First-principles data

| Compound | Space group | Case | Functional | Remark | Result | experiment |
|---|---|---|---|---|---|---|
| AgP2ScSe6 | - | 2D slab | DFT-HSE06 | - | ionisation energy 6.4 eV | - |
| Mn3Si | Pmmn, orthorhombic | - | PET-OMat-S (machine-learned potential) | - | atomic volume 11 Å³/atom | Mn3Si (Fm-3m): volume 11.71 Å³/atom (diffraction) |
| Al4MoNi2Ti | Pmm2, orthorhombic | neutral nickel on the aluminum site (next to 6 Al, 4 Mo and 2 Ni), supercell size: 32 atoms | DFT-HSE06 | - | density of states within about 0.4 eV of the Fermi energy 0.361 states/eV per atom; spin polarization around the Fermi energy 10.30 %; total magnetization of the cell 5.188 μB; largest atomic spin magnetic moment 0.565 μB | - |
| As3K3MgO12Zn2 | C2, monoclinic | - | DFT-HSE06 | - | Mg–neighbour distance averaged over the 4 closest atoms 1.948 Å; Zn–neighbour distance averaged over the 4 closest atoms 1.963 Å | - |
| rinneite Cl6FeK3Na | - | substitutional strontium on the potassium site, 1/12 substitution | DFT-r2SCAN | - | lattice parameter along the a axis 11.94 Å; cell parameter along the c axis 13.77 Å; doped-site bond distance d_avg, averaged over the 8 nearest neighbours 3.065 Å; per-atom volume change ΔV/V_0 -0.993 % | - |
| AlCuSe2 | R3m, rhombohedral | (11-20) surface plane, 7.9 Å thick | DFT-HSE06 | - | calculated electronic band gap 2.0 eV | bulk AlCuSe2 (chalcopyrite, I-42d): band gap 2.7 eV (298 K) |
| Pd5Sn | Cmme | (110) surface, 4.5 Å film | BEEF-vdW | - | work function φ 5.2 eV | - |
| CdSnF6 | P4/mmm | - | DFT-r2SCAN | - | lattice parameter along the a axis 4.182 Å; cell parameter along the c axis 8.785 Å; crystallographic density D_x 3.730 g/cm³; avg. NN distance r_NN 2.020 Å; Cd–neighbour distance averaged over the 6 closest atoms 2.225 Å | - |
| PuSb2 | Cmce | (110) surface, 4.3 Å film | DFT-PBEsol | - | density of states within about 0.4 eV of the Fermi energy 2.427 states/eV per atom; spin polarization around the Fermi energy 88.71 %; largest atomic spin magnetic moment 4.925 μB | - |
| Y2Ni2Ga | Immm | (100) surface, 6.2 Å film | DFT-r2SCAN | - | calculated electronic band gap 0.0 eV | - |
| FeNbO6Sr2 | P21/c, monoclinic | - | DFT-PBEsol | not the ground state | net magnetization 0.5 Bohr magnetons per atom | - |
| NiPt8 | I4/mmm, tetragonal | (100) surface plane, 12.3 Å thick | DFT-HSE06 | doubtful: it includes the strain energy of another functional's geometry | surface formation energy 1.9 J/m² | - |